DFT (PBE) predicts that rhombohedral Ga5In2P7 [R3m, #160] (biaxially strained by +0.75% in the (0001) plane) has a volume per atom of 22.7 Å^3/atom.
GFN1-xTB (tight binding) gives monoclinic MoNbTi2S8 [C2/m, #12] (biaxially strained by +0.5% in the (100) plane) a volume per atom of 17.6 Å^3/atom.
PET-OMAD-S (machine-learned potential) gives tetragonal BiSnSbS4 [I-4m2, #119] a volume per atom of 24.5 Å^3/atom.
DFT (PBEsol) gives InNbC2 [P63mc] a volume per atom of 15.1 Å^3/atom.
rigid-ion Morse (force field) predicts that orthorhombic SnGeO4 [Immm, #71] has a volume per atom of 10.7 Å^3/atom.
PET-MAD-S 1.6 (machine-learned potential) predicts that tetragonal Sc2PbTe4 [I-4m2, #119] (external pressure of 3 GPa) has a volume per atom of 30.5 Å^3/atom.
SevenNet-0 (machine-learned potential) gives hexagonal Cu5Co3Ru2 [P-6m2, #187] a volume per atom of 12.1 Å^3/atom.
MACE-MPA-0+D3(BJ) (machine-learned potential) gives orthorhombic TiHfSr2O6 [Amm2, #38] a volume per atom of 13.2 Å^3/atom.
DFT (PBEsol) predicts that tetragonal AlGaSb2 [P-4m2, #115] has a volume per atom of 28.8 Å^3/atom.
rev-vdW-DF2 gives hexagonal MoWS4 [P-6m2, #187] a volume per atom of 17.9 Å^3/atom.
rev-vdW-DF2 gives trigonal GeBi2Sb2Te7 [P-3m1, #164] a volume per atom of 32.6 Å^3/atom.
DFT (PBEsol) predicts that magnesium metagermanate ilmenite (external pressure of 2.5 GPa) has a volume per atom of 9.6 Å^3/atom. Experimentally, MgGeO3 (R-3) at ambient pressure has a volume of 9.67 Å³/atom (diffraction).
CHGNet 0.3.0+D3(BJ) (machine-learned potential) gives 1T-HfSe2 [P-3m1] a volume per atom of 23.9 Å^3/atom.
DFT (PBEsol) gives rhombohedral Hg2SSe [R3m, #160] (remark: doubtful) a volume per atom of 27.3 Å^3/atom.
WC predicts that monoclinic Mo2NbTa [P2/m, #10] has a volume per atom of 16.5 Å^3/atom.
DFT-LDA predicts that monoclinic Ge2In2STe4 [Cm, #8] (external pressure of 2 GPa) has a volume per atom of 25.6 Å^3/atom.